Computed values

According to rSCAN, WTiO4 [I-4m2] (+3% biaxial strain in the (001) plane, other dimensions held) has a density of states N(E) averaged over approximately EF ± 0.2 eV of 0.431 states/eV per atom, a strain energy per atom of 39.66 meV per atom and an average in-plane stress (tensile positive) of 18.48 GPa. At the PBEsol level, Nb2PtPdSi2 [Pmn21] shows an a-axis length of 3.784 Å, a lattice parameter b of 6.398 Å, a lattice parameter c of 7.378 Å, a mass density of 10.11 g/cm3, an average nearest-neighbour interatomic distance of 2.487 Å and a minimum first-shell distance around Nb of 2.660 Å. According to SevenNet-l3i5 (machine-learned potential), cubic W4GaSe8 [F-43m, #216] has a bulk elastic modulus of 81 GPa. According to HSE06, a sheet of Cd4S2SeTe (remark: doubtful: the step to a band edge, which was taken from another method's bands, may not hold here) has a work function Φ of 4.38 eV. At the PBEsol level, tetragonal lead titanate (+1.6% uniaxial strain along [110]) shows a hole conductivity effective mass (directional harmonic mean) of 0.472 mₑ, a strain energy per atom of 1.798 meV per atom and a uniaxial stress σ (positive in tension) of 2.853 GPa. At the HSE06@PBE level, rhombohedral NaLiNb2O6 [R3, #146] (+1.5% biaxial strain in the (11-20) plane, other dimensions held) shows a calculated band gap of 5.01 eV. According to LDA, tetragonal Sr2AsF [P4/mmm, #123] (-1% biaxial strain in the (001) plane) (remark: without LO-TO splitting) has a top zone-centre optical mode of 281 cm⁻¹. According to GFN1-xTB (tight binding), Pb6MgZnSe8 [P2/m] has a shear modulus (VRH average) of 25.99 GPa and an E_VRH of 70.09 GPa. According to PBEsol, Mg2Zn2S3Se [P3m1] has a formation enthalpy of -1.07 eV/atom. According to PBE+U, tetragonal Sr3Ni2O5F2 [I4/mmm, #139] has a net spin moment of 0.17 Bohr magnetons per atom. At the rigid-ion Morse (force field) level, tetragonal GeSiO4 [P-421m, #113] shows an atomic volume of 8.9 A^3/atom. According to LDA, MoSeTe [P-6m2] has a softest optical mode frequency at q = 0 (negative if unstable) of 29.70 cm⁻¹. According to r2SCAN, ZrTiGe2 [Pmmn] (at 9 GPa) has a density of states N(E) averaged over approximately EF ± 0.2 eV of 0.327 states/eV per atom. According to SevenNet-l3i5 (machine-learned potential), tetragonal MnFeGe4 [I422, #97] (-1% biaxial strain in the (100) plane) has a strain energy per atom of 1.543 meV per atom and an average in-plane stress (tensile positive) of -1.719 GPa. According to PBE, tetragonal Ga2MoO6 [P42/mnm, #136] (remark: without LO-TO splitting) has a top zone-centre optical mode of 794 cm⁻¹. At the PET-OMAD-S+D3(BJ) (machine-learned potential) level, rhombohedral PbSiP2 [R3m, #160] (at 2 GPa) shows an atomic volume of 22.9 A^3/atom. At the PBE level, Ga3AlP3As [Cm] (+2% biaxial strain in the (001) plane) shows a hole conductivity effective mass (directional harmonic mean) of 0.189 mₑ, a strain energy per atom of 7.229 meV per atom and an average in-plane stress (tensile positive) of 2.724 GPa. At the PBE level, monoclinic Mn3As2P10 [P21/c, #14] shows a maximum site-projected spin moment of 1.270 μB. According to PET-MAD-S 1.6+D3(BJ) (machine-learned potential), 2H-tungsten diselenide [P63/mmc, #194] (-2.25% biaxial strain in the (0001) plane) has a strain energy per atom of 15.12 meV per atom and an average in-plane stress (tensile positive) of -5.282 GPa. According to PBE, AlN (aluminum nitride) (remark: without LO-TO splitting) has a top zone-centre optical mode of 708 cm⁻¹. In the lab, AlN (F-43m) shows a highest zone-centre phonon of 646 cm⁻¹ (film, infrared spectroscopic ellipsometry). According to HSE06@PBE, cubic CaCl2 (calcium chloride) [Fm-3m, #225] (+1.12% shear strain between [110] and [001]) has a calculated smallest direct gap of 6.413 eV. Measurements on unstrained CaCl2 (Pnnm) find a band gap of 10.5 eV (single crystal, XPS and quantum yield). According to GFN1-xTB (tight binding), monoclinic ZrTi7N8 [C2/m, #12] has a softest optical mode frequency at q = 0 (negative if unstable) of 123.1 cm⁻¹. At the MACE-MPA-0 (machine-learned potential) level, hexagonal TiCrAlC [P-6m2, #187] (P3m1 order with 0% unlike pairs) shows a shear modulus (VRH average) of 103.5 GPa, an E_VRH of 255.7 GPa, a highest Gamma-point phonon wavenumber of the calculated cell of 622.6 cm⁻¹, an energy relative to the P63mc ordering of 24.09 meV per atom, a Poisson's ratio (Voigt–Reuss–Hill average) of 0.235 and a polycrystalline longitudinal sound velocity of 8.037 km s⁻¹. According to r2SCAN+rVV10, rock-salt tin antimonide (remark: without LO-TO splitting) has a top zone-centre optical mode of 78 cm⁻¹. At the PBE level, monoclinic NbAl [C2/m, #12] shows a density of states N(E) averaged over approximately EF ± 0.2 eV of 0.653 states/eV per atom. According to PET-OMat-S (machine-learned potential), monoclinic Ge3S2Se [P2/m, #10] has a shear modulus (VRH average) of 33.75 GPa, an E_VRH of 85.37 GPa, a Poisson's ratio (Voigt–Reuss–Hill average) of 0.265, a polycrystalline longitudinal sound velocity of 4.713 km s⁻¹, a transverse acoustic velocity vT in polycrystalline form of 2.665 km s⁻¹ and a ΘD (elastic) of 319.7 K. At the PBEsol level, a two-dimensional (2D) nanosheet of Ga4TeSeS2 (+1% biaxial strain in its plane) (remark: doubtful) shows a CBM depth below vacuum of 4.35 eV. According to mBJ, monoclinic Na2Zn2O3 [P21/c, #14] (-3.6% biaxial strain in the (100) plane) has an average electron effective mass of 0.43 mₑ. According to r2SCAN, orthorhombic MnVP2 [Pmn21, #31] (-3% uniaxial strain along [100]) has a calculated band gap of 0.00 eV. At the rev-vdW-DF2 level, hexagonal WAsBr [P-6m2, #187] (at 1 GPa) shows a dilatation ΔV/V of -1.796 %. According to vdW-DF-cx, cubic SiSn [Fm-3m, #225] has a density of states N(E) averaged over approximately EF ± 0.2 eV of 0.529 states/eV per atom, a Fermi velocity averaged over the Fermi surface of 12.70 10⁵ m/s and a relative energy E_rel (reference: R-3m structure) of 31.56 meV per atom. According to PBE, cubic MnRhCd2 [Fm-3m, #225] has an atomic volume of 17.2 A^3/atom.